Computed values

| crystal | symmetry | case | method | remark | result | experiment |
|---|---|---|---|---|---|---|
| H2KO3PS | Cm | under biaxial strain of +2% in the (100) plane | DFT-PBE | doubtful | hole effective mass (harmonic mean over directions) 7.570 m_e | - |
| Sr2Bi | I4/mmm | - | BLYP | - | calculated E_gap 0.0 eV | - |
| 4H-silicon carbide | - | +1.2% [11-20]/[1-100] shear strain | DFT (LDA) | - | elastic strain energy 0.895 meV atom⁻¹; σ_shear 2.362 GPa | - |
| cadmium selenate (CdSeO4) | Cmcm | +2.25% [100] uniaxial strain | DFT-PBE | - | volume 15 A^3/atom | - |
| AlB3N4 | P3m1 | under biaxial strain of +1% in the (11-20) plane | PET-MAD-S 1.6 (machine-learned potential) | - | volume 7 A^3/atom | - |
| theta-alumina | C2/m | under biaxial strain of -1% in the (001) plane | rigid-ion Morse (force field) | - | volume 9 A^3/atom | unstrained Al2O3 (C2/m): volume = 9.37 Å³/atom (diffraction) |
| magnesium cobaltite (MgCo2O4) | Pmmn | under biaxial strain of -3.6% in the (100) plane | DFT-r2SCAN | - | volume 9 A^3/atom | - |
| TaNbC | P-3m1 | -0.75% biaxial strain in the (11-20) plane | DFT-PBE | - | wavenumber of the lowest-lying optical phonon at the Brillouin zone centre (negative if imaginary) 72.52 1/cm | - |
| Al2Mo | I4/mmm | - | PET-OMat-S (machine-learned potential) | without LO-TO splitting | ω_max(Γ) 335 1/cm | - |
| wurtzite AlN | P63mc | -2% uniaxial strain along [0001] | PBE+D2 | - | volume 10 A^3/atom | unstrained AlN (P63mc): volume = 10.43 Å³/atom (diffraction) |
| ClMnPZn | - | ultrathin sheet | DFT-PBE | not the ground state; doubtful | workfunction 4.5 eV | - |
| Ge4PdPtTi2 | Pm | - | DFT-PBE | - | formation energy -0.4 eV per atom | - |